Simulation summary

MoSeTe (space group P-3m1) by rSCAN -> calculated widest band gap in the vicinity of the Fermi level 0.559 eV, calculated highest occupied to lowest unoccupied eigenvalue gap 0.559 eV
B1 SrO by DFT-PBEsol -> calculated widest band gap in the vicinity of the Fermi level 3.205 eV, calculated highest occupied to lowest unoccupied eigenvalue gap 3.205 eV; vs lab value: band gap = 5.8 eV
hexagonal ZnIn<sub>2</sub>S<sub>4</sub> (space group P6<sub>3</sub>mc), Zn-site Fe (Fe<sub>Zn</sub>), 1 in 6 by r2SCAN+D3(BJ) (remark: doubtful: the moment doesn't fit the electron count, so bands are partly filled on this k-mesh) -> calculated widest band gap in the vicinity of the Fermi level 0.496 eV, calculated highest occupied to lowest unoccupied eigenvalue gap 0.000 eV; vs lab value: undoped ZnIn2S4 (hexagonal, P63mc): band gap = 2.5 eV (powder, 300 K, UV-Vis diffuse reflectance)
LiAgF<sub>2</sub> (space group I-42d), Li-site Pb (Pb<sub>Li</sub>), 1 in 8 by DFT-PBEsol -> calculated widest band gap in the vicinity of the Fermi level 1.422 eV, calculated highest occupied to lowest unoccupied eigenvalue gap 0.000 eV
In<sub>3</sub>GaAl<sub>2</sub>N<sub>6</sub> (space group P1) by SCAN -> calculated widest band gap in the vicinity of the Fermi level 1.246 eV, calculated highest occupied to lowest unoccupied eigenvalue gap 1.246 eV
InGaN2 (space group P3m1) by HSE06@PBE -> calculated widest band gap in the vicinity of the Fermi level 1.357 eV, calculated highest occupied to lowest unoccupied eigenvalue gap 1.357 eV; vs lab value: In0.5Ga0.5N (alloy, wurtzite, P63mc): band gap = 1.75 eV (film, 295 K, optical absorption)
Pb<sub>8</sub>SSe<sub>3</sub>Te<sub>4</sub> (space group C2/m) by DFT-PBE -> calculated widest band gap in the vicinity of the Fermi level 0.317 eV, calculated highest occupied to lowest unoccupied eigenvalue gap 0.317 eV
Sc<sub>2</sub>GaAlO<sub>6</sub> (space group R3) by LAK -> calculated widest band gap in the vicinity of the Fermi level 5.147 eV, calculated highest occupied to lowest unoccupied eigenvalue gap 5.147 eV